Computed values

Formula	Symmetry	Method	Result	experimental value
cesium manganese iodide	P6_3/mmc	r²SCAN+U+rVV10	stabilisation energy of non-collinear magnetic order with respect to the lowest-energy collinear order 0.0 meV per magnetic atom; stabilisation energy of non-collinear magnetic order at fixed crystal structure 0.0 meV per magnetic atom; stabilisation energy of non-coplanar magnetic order with respect to the lowest-energy planar or collinear order 0.0 meV per magnetic atom; stabilisation energy of the lowest-energy order found (collinear or non-collinear) with respect to the candidate's own magnetic order 0.0 meV per magnetic atom; resultant moment per magnetic site with spin orientations relaxed 0.00 μ_B; μ₀M (noncollinearity allowed) 0.00 T	-
SrAgAs	P6_3/mmc	DFT (r2SCAN)	mass per unit volume 6.01 g/cm3; signed distance to the hull of all other phases (positive above) -62 meV per atom; E_coh per atom 3.43 eV atom⁻¹	-
LuZrHgGa2	Cmmm	DFT (PBE)	formation energy -0.47 eV atom⁻¹	-
Mn2MoGe	I4/mmm	DFT (r2SCAN)	mass per unit volume 8.11 g/cm3; E_coh per atom 4.04 eV atom⁻¹; D(EF) 0.506 per eV per atom	-
NaLi2Cl3	Cmc2_1	DFT (r2SCAN)	mass per unit volume 1.74 g/cm3; signed distance to the hull of all other phases (positive above) 33 meV per atom; E_coh per atom 3.40 eV atom⁻¹	-
K2Be5P4	Cm	DFT (r2SCAN)	magnetic moment per atom 0.00 μB/atom	-
Cs3ScSiS5	C2/m	hybrid DFT (HSE06)	volume 35.6 Å^3/atom	-
dittmarite-type KNiPO4·H2O	-	r²SCAN+U+rVV10	calculated Eg 4.18 eV	-
ThRh2Si2	I4/mmm	DFT (r2SCAN)	shear modulus 97 GPa; Young's modulus E 246 GPa	-
K2NiF4-type Ba2ZrO4	-	hybrid DFT (HSE06)	volume 16.8 Å^3/atom	volume = 17.16 Å³/atom (diffraction)
tetragonal Ruddlesden-Popper Sr3Hf2O7	I4/mmm	PBE0	calculated Eg 6.02 eV	-
La2Zr3SnSi3	P2_1	DFT (r2SCAN)	mass per unit volume 6.06 g/cm3; signed distance to the hull of all other phases (positive above) 98 meV per atom; E_coh per atom 5.52 eV atom⁻¹; D(EF) 0.61 per eV per atom	-